At the PET-OMat-S (machine-learned potential) level, gamma-Mg₂GeO₄ (at a pressure of 6 GPa) (remark: without LO-TO splitting) shows a highest zone-center phonon of 747 cm-1. Measurements on Mg2GeO4 (Fd-3m) at ambient pressure find a highest zone-centre phonon of 777 cm⁻¹ (powder, Raman). At the PET-OMAD-S (machine-learned potential) level, tetragonal ordered In₀.₅Al₀.₅Te [#140] (remark: without LO-TO splitting) shows a highest zone-center phonon of 325 cm-1.